DFT results

[PBEsol] ordered Mg0.25Zn0.75S0.5Se0.5 in P3m1, under uniaxial strain of +1% in the [1-100] direction: lattice constant a = 3.950 Å, lattice constant c = 12.94 Å, density = 4.232 g/cm³, mean distance to the nearest neighbour = 2.393 Å, shortest distance from S to its first shell of neighbours = 2.329 Å, longest distance from S to its first shell of neighbours = 2.451 Å
[LDA] rock-salt ScN in Fm-3m: volume = 10.9 Å³ per atom [expt.: volume = 11.46 Å³/atom (diffraction)]
[LDA+SOC] caesium sulfide in P42/mnm: hole mass (harmonic mean over directions) = 1.526 m_e
[PBE] Ga4Eu in I4/mmm, +1.5% (001) biaxial strain: volume = 21.2 Å³ per atom [expt.: unstrained Ga4Eu (I4/mmm): volume = 20.94 Å³/atom (diffraction)]
[HSE06@PBE] ordered W0.5Mo0.5SSe in P-6m2: calculated band gap = 1.01 eV [expt.: W0.5Mo0.5SSe (alloy, P63/mmc): optical gap = 1.74 eV (nanostructure, UV-Vis absorbance)]
[PBE] BiSbTe3, 2D sheet, ε_biax = -1% in plane: hole mass (harmonic mean over directions) = 0.258 m_e
[PBE+D3] zincblende gallium(III) phosphide, +1.6% (001) biaxial strain: volume = 21.3 Å³ per atom [expt.: unstrained GaP (F-43m): volume = 20.24 Å³/atom (diffraction)]
[PBEsol] Mg2SnSiN4 in I-4, +3% biaxial strain in the (100) plane, other dimensions held (remark: doubtful): hole mass (harmonic mean over directions) = 1.091 m_e